At the SCAN level, Pb2SiC (Pmm2) (-3.6% [001] uniaxial strain, lateral dimensions fixed) shows a theoretical band gap of 0.00 eV.
At the LDA level, ordered PbS0.5Se0.5 (R-3m) (remark: doubtful: the gap is so narrow that the bands may be crossed or inverted) shows a theoretical band gap of 0.02 eV. In experiments on PbS0.5Se0.5 (alloy, Fm-3m), the band gap is 0.33 eV (300 K).
At the r2SCAN+D3(BJ)-ATM level, zinc-blende GaP (F-43m) shows a theoretical band gap of 1.83 eV. As measured, it has a band gap of 2.25 eV (zincblende, indirect).
According to PBEsol, a 2D sheet of InTe (indium monotelluride) has a theoretical band gap of 1.64 eV.
According to PBE, GeHfO3 (Amm2) (P = 3 GPa) has a theoretical band gap of 2.50 eV.
At the GW (G0W0@PBE) level, 2H-gallium arsenide shows a theoretical band gap of 0.91 eV. When GaAs (sphalerite, F-43m) is measured, the band gap is 1.42 eV (298 K).
At the HSE06@PBE level, CaAl2HfO6 (R32) (at 10 GPa) shows a theoretical band gap of 5.99 eV.
At the MS2 level, SnAlNiMn (F-43m) shows a theoretical band gap of 0.00 eV.
According to PBEsol, ordered Hf0.5Ti0.5WO4 (Cmmm) has a theoretical band gap of 0.00 eV.
According to PBEsol, Ti3TaSi3Ge (Pmm2) ((001)-plane biaxial strain: +2.4%, cell clamped out of plane) has a theoretical band gap of 0.00 eV.
According to GW (G0W0@PBE), LaScO3 (P3m1) has a theoretical band gap of 5.37 eV. In the lab, LaScO3 (Pnma) shows a band gap of 6.0 eV (onset of optical conductivity).
According to PBEsol, Nb2ZrCN2 (I4/mmm) ((110)-plane biaxial strain: +3%, cell clamped out of plane) has a theoretical band gap of 0.00 eV.